First-principles data

When Ca10(PO4)6S in P-3 is calculated with r2SCAN meta-GGA, the volume per atom is 12.9 Å^3/atom. We ran r2SCAN meta-GGA on ZrNbSn intermetallic in I4/mmm and found that its volume per atom is 21.2 Å^3/atom. We ran r²SCAN+rVV10 on AgAlSSe in I212121 and found that its volume per atom is 22.5 Å^3/atom. We ran r2SCAN meta-GGA on the scandium tantalum nitride Sc4TaN5 in I4/m and found that its volume per atom is 11.1 Å^3/atom. We ran r²SCAN+D4 on Bi4STe2 in R-3m and found that its volume per atom is 33.0 Å^3/atom. We ran r²SCAN+rVV10 on Al3Bi2Te in I4/mmm and found that its volume per atom is 25.4 Å^3/atom. We ran r2SCAN meta-GGA on Rh7Pd6 in R-3m and found that its volume per atom is 15.2 Å^3/atom. When Ga4Sb2SnTe in I-42m is calculated with r²SCAN+rVV10, the volume per atom is 28.9 Å^3/atom. We ran HSE06 hybrid DFT on Y4CuS3 in Cmmm and found that its volume per atom is 21.5 Å^3/atom. We ran r²SCAN+rVV10 on the barium manganese telluride BaMnTe2 in Pnma and found that its volume per atom is 35.1 Å^3/atom. We ran r²SCAN+rVV10 on the indium telluride In3Te2 in R-3m and found that its volume per atom is 34.1 Å^3/atom. We ran r2SCAN meta-GGA on beta-trilithium vanadate and found that its volume per atom is 10.5 Å^3/atom. In the lab, it shows a volume of 10.65 Å³/atom (diffraction).